Calculated properties

Within GGA-PBEsol, rock-salt CaSe in Fm-3m (+1.5% uniaxial strain along [001]) is found to have a crystal density of 3.873 g/cm^3, a nearest-neighbor distance averaged over all atoms of 2.928 Å, a minimum first-shell distance around Ca of 2.928 Å, a longest Ca–neighbour distance in the first coordination sphere of 2.978 Å and an average lateral strain of -0.203 %. Experimentally, unstrained CaSe (Fm-3m) has a density of 3.8 g/cm³.

omeiite (OsAs2) was studied in GGA-PBEsol, where its crystal density equals 11.16 g/cm^3, its nearest-neighbor distance averaged over all atoms equals 2.442 Å, its lattice parameter along the a axis equals 5.428 Å, its cell length b equals 6.194 Å, its c equals 3.010 Å and its average nearest-neighbor distance at the 6-coordinate As site equals 2.654 Å. In experiments on it, the density is 11.191 g/cm³ (loellingite) and a = 5.406, b = 6.175, c = 2.994 Å (298 K, diffraction, on the paper's own axes).

wurtzite MgTe was studied in GGA-PBEsol, where its crystal density equals 3.774 g/cm^3, its nearest-neighbor distance averaged over all atoms equals 2.788 Å, its lattice parameter along the a axis equals 4.562 Å, its c equals 7.414 Å and its average nearest-neighbor distance at the 4-coordinate Mg site equals 2.789 Å. As measured, MgTe (P63mc) has a density of 3.85 g/cm³ (wurtzite) and a = 4.54, c = 7.395 Å.

PbTiS3 in P4mm, #99 was studied in r²SCAN, where its crystal density equals 4.765 g/cm^3, its nearest-neighbor distance averaged over all atoms equals 2.405 Å, its lattice parameter along the a axis equals 4.665 Å, its c equals 5.624 Å and its first-shell ⟨d⟩ at the S site equals 2.380 Å. When PbTiS3 (tetragonal) is measured, the density is 5.6 g/cm³ (experimental density).

Within GGA-PBEsol, MgZn2S3 in I-4m2, #119 is found to have a crystal density of 3.424 g/cm^3, a nearest-neighbor distance averaged over all atoms of 2.348 Å, a lattice parameter along the a axis of 3.849 Å, a c of 16.44 Å and an average nearest-neighbor distance at the 4-coordinate S site of 2.363 Å.

Within GGA-PBEsol, Li8Te3O in Pm-3m is found to have a crystal density of 3.468 g/cm^3, a nearest-neighbor distance averaged over all atoms of 2.395 Å, a lattice parameter along the a axis of 6.014 Å, an average bond length from O to its 8 closest atoms of 2.284 Å and an average bond length from Te to its 8 closest atoms of 2.728 Å.

Pb2SSe in P3m1, #156 was studied in GGA-PBEsol, where its crystal density equals 6.559 g/cm^3, its nearest-neighbor distance averaged over all atoms equals 2.909 Å, its lattice parameter along the a axis equals 5.037 Å, its c equals 6.053 Å and its average nearest-neighbor distance at the 4-coordinate Pb site equals 2.921 Å.

Within GGA-PBEsol, CaSi2 in I41/amd, #141 is found to have a crystal density of 2.666 g/cm^3, a nearest-neighbor distance averaged over all atoms of 2.547 Å, a lattice parameter along the a axis of 4.219 Å, a c of 13.47 Å and an average nearest-neighbor distance at the 12-coordinate Ca site of 3.152 Å. In the lab, CaSi2 (I41/amd) shows a density of 2.58 g/cm³ (α-ThSi2 type, high-pressure high-temperature synthesised form, X-ray diffraction) and a = 4.283, c = 13.52 Å (tetragonal).

Within r²SCAN, GaBAs2 in R-3m, #166 is found to have a crystal density of 6.143 g/cm^3, a nearest-neighbor distance averaged over all atoms of 2.414 Å, a lattice parameter along the a axis of 3.366 Å, a c of 19.03 Å and an average nearest-neighbor distance at the 6-coordinate B site of 2.305 Å.

Within GGA-PBEsol, antifluorite Li2Se in Fm-3m (+1% biaxial strain in the (001) plane) is found to have a crystal density of 2.890 g/cm^3, a nearest-neighbor distance averaged over all atoms of 2.588 Å, a minimum first-shell distance around Se of 2.588 Å, a longest Se–neighbour distance in the first coordination sphere of 2.588 Å and a (001) out-of-plane strain of -0.532 %. Experimentally, unstrained Li2Se (fluorite, Fm-3m) has a density of 2.83 g/cm³ (X-ray).

Within GGA-PBEsol, RuNbCN in R3m, #160 is found to have a crystal density of 8.691 g/cm^3, a nearest-neighbor distance averaged over all atoms of 2.062 Å, a lattice parameter along the a axis of 3.149 Å, a c of 14.69 Å and an average nearest-neighbor distance at the 6-coordinate Ru site of 2.212 Å.

Within r²SCAN, SiC in P-6m2, #187 is found to have a crystal density of 3.044 g/cm^3, a nearest-neighbor distance averaged over all atoms of 1.768 Å, a lattice parameter along the a axis of 3.070 Å, a c of 5.359 Å and an average nearest-neighbor distance at the 4-coordinate C site of 1.831 Å. Experiment gives SiC (α, P63mc) a density of 3.2 g/cm³ (ceramic, sintered).

Within GGA-PBEsol, Ta2HfC3 in I4/mmm is found to have a crystal density of 14.11 g/cm^3, a nearest-neighbor distance averaged over all atoms of 2.225 Å, a lattice parameter along the a axis of 3.177 Å, a c of 13.45 Å and an average nearest-neighbor distance at the 6-coordinate Hf site of 2.254 Å.

Within GGA-PBEsol, AlBNP in R3m, #160 is found to have a crystal density of 3.003 g/cm^3, a nearest-neighbor distance averaged over all atoms of 1.765 Å, a lattice parameter along the a axis of 3.159 Å, a c of 15.89 Å and an average nearest-neighbor distance at the 3-coordinate P site of 1.968 Å.

Sr2ClF3 in Pn-3m, #224 was studied in GGA-PBEsol, where its crystal density equals 3.800 g/cm^3, its nearest-neighbor distance averaged over all atoms equals 2.668 Å, its lattice parameter along the a axis equals 6.162 Å, its average bond length from F to its 4 closest atoms equals 2.668 Å and its average bond length from Cl to its 4 closest atoms equals 2.668 Å.

NbMo in Cmme, #67 was studied in r²SCAN, where its crystal density equals 9.373 g/cm^3, its nearest-neighbor distance averaged over all atoms equals 2.728 Å, its lattice parameter along the a axis equals 3.208 Å, its cell length b equals 4.584 Å, its c equals 9.101 Å and its average nearest-neighbor distance at the 14-coordinate Nb site equals 3.006 Å.